With HSE06, we obtain for Ca2MgN2 [C2/m] (under biaxial strain of -1% in the (001) plane) a unit cell dimension a of 11.36 angstrom, a b-axis length of 4.767 angstrom, a c-axis length of 7.423 angstrom, a theoretical density of 2.549 g/cm3, a mean nearest-neighbour (NN) spacing of 2.161 angstrom and a minimum first-shell distance around Ca of 2.313 angstrom. With MACE-MPA-0 (machine-learned potential), we obtain for CdSnO3 (cadmium metastannate) [P2_1/m] (under uniaxial strain of -2.25% in the [010] direction) an energy relative to the unstrained structure of 3.696 meV atom⁻¹ and a uniaxial normal stress (compression negative) of -3.444 GPa. Calculations on Ti2Pt2GeSi [R3m] with HSE06 yield a computed direct gap Eg,dir of 2.034 eV. In experiments on HgO (Pnma), the band gap is 2.2 eV (at an unstated temperature). Calculations on orthorhombic mercuric oxide with HSE12 yield a computed band gap of 2.99 eV. With PET-OMat-S (machine-learned potential), we obtain for gamma-Ge3N4 [Fd-3m] (+1.5% uniaxial strain along [111]) an energy relative to the unstrained structure of 3.334 meV atom⁻¹ and a uniaxial normal stress (compression negative) of 6.951 GPa. Calculations on TaTi2W3C3 [P3m1] with PBEsol yield a min. optical phonon freq. at Γ (imag. as negative) of 40.25 cm⁻¹, a ρph(300 K) in the ab plane of 32.90 μΩ cm, a ρph(300 K) along c of 37.11 μΩ cm, an electron-phonon coupling parameter of 0.665 and an electron mean free path at 300 K of 6.099 nm. With MACE-MPA-0 (machine-learned potential), we obtain for Rb2CaCd2Te4 [C2/m] a bulk elastic modulus of 16 GPa. With SCAN+rVV10, we obtain for Hf2Ti2Ru [R-3m] (in the unit cell of Ti2Nb2Ru) a density of states within about 0.2 eV of the Fermi energy of 0.887 states/eV per atom. With PET-OMAD-S+D3(BJ) (machine-learned potential), we obtain for GePTe3 [R-3] (+3% (0001) biaxial strain, out-of-plane dimension fixed) a min. optical phonon freq. at Γ (imag. as negative) of 58.97 cm⁻¹. Calculations on In2PSb [Pmn2_1] with vdW-DF3-opt2 yield a ΔHf of -0.08 eV atom⁻¹. With r2SCAN, we obtain for Rb2OsO2F4 [C2/m] (+2.25% shear, axes [010] and [100]) an energy relative to the unstrained structure of 0.435 meV atom⁻¹ and a shear component of the stress tensor of 0.378 GPa. Calculations on Ir2Al2Ge [P-3m1] with HSE06 yield a C33 of 320.9 GPa, a C44 of 93.13 GPa, a Poisson's ratio (Hill) of 0.315, a polycrystalline P-wave velocity of 5.352 km/s, a speed of sound (shear waves, polycrystal) of 2.782 km/s and a Debye temperature (elastic) of 371.9 K. Calculations on Ca2Cl3F [Pmn2_1] with r2SCAN yield a directionally averaged hole effective mass (harmonic mean) of 2.476 mₑ and a maximum zone-centre vibrational frequency of the computational cell of 349.8 cm⁻¹. Calculations on Hf2In2N [R-3m] (in the unit cell of Ti2In2N) with PBEsol yield a product of resistivity and electron mean free path along the c direction of 17.44 10⁻¹⁶ Ω m². Calculations on Hf3TiS8 [C2/m] with HSE06 yield a computed direct gap Eg,dir of 0.945 eV. With HISS, we obtain for VCu7 [Fm-3m] a density of states within about 0.2 eV of the Fermi energy of 0.265 states/eV per atom, a spin polarisation in the vicinity of the Fermi level of -18.40 % and a maximum atom-resolved spin moment of 2.485 μB. In the lab, CuGaSSe (I-42d) shows a band gap of 2.08 eV (experimental value quoted from Samanta). Calculations on CuGaSSe [I2_12_12_1] with r2SCAN yield a computed band gap of 0.91 eV. With PBEsol, we obtain for Mg3Cu6AlGa2 [C2/m] a bulk elastic modulus of 99 GPa. With TPSS, we obtain for In2BP3 [I-4m2] (under uniaxial strain of +1.5% in the [001] direction) a mean atomic volume of 20.8 Å^3/atom. With evGW0@PBEsol, we obtain for Cs2CaCd2Te4 [C2/m] a computed band gap of 2.49 eV. With rigid-ion Morse (force field), we obtain for SrCu2O2 [I4_1/amd] (+1.5% (001) biaxial strain, out-of-plane dimension fixed) (remark: doubtful: it relaxed to a cell whose proportions differ from the given one's by over 8%) an energy relative to the unstrained structure of 2.155 meV atom⁻¹ and a mean in-plane stress σ∥ (positive = tensile) of 1.620 GPa. With TPSS, we obtain for YScCuAg [P4mm] (remark: doubtful: it includes the strain energy of another functional's geometry) a ΔHf of -0.24 eV atom⁻¹. With HSE06, we obtain for Cd4HgSSe4 [R3m] a ΔHf of -0.68 eV atom⁻¹. With PBEsol, we obtain for LaNiGe2 [R-3m] a min. optical phonon freq. at Γ (imag. as negative) of 126.4 cm⁻¹, a ρph(300 K) in the ab plane of 17.24 μΩ cm, a ρph(300 K) along c of 19.58 μΩ cm, an electron-phonon coupling parameter of 0.218 and an electron mean free path at 300 K of 11.59 nm.